First-principles data

compound  space group  system  lab value  method  result
K2Li4Ac2BiSb3  Cm  -  -  PET-MAD-S 1.6 (machine-learned potential)  heat of formation -0.9 eV/atom
CoNi5  P-62m  -  -  GGA-PBEsol  atomic volume 10 Å³ per atom
C8H5ClN4  P-1  +0.5% biaxial strain in the (001) plane  unstrained C8H5ClN4 (P-1): volume = 11.48 Å³/atom (187 K, diffraction)  rVV10  atomic volume 11 Å³ per atom
ErZrCo2  Fm-3m  +3% biaxial strain in the (110) plane  -  PBEsol+U  computed electronic band gap 0.0 eV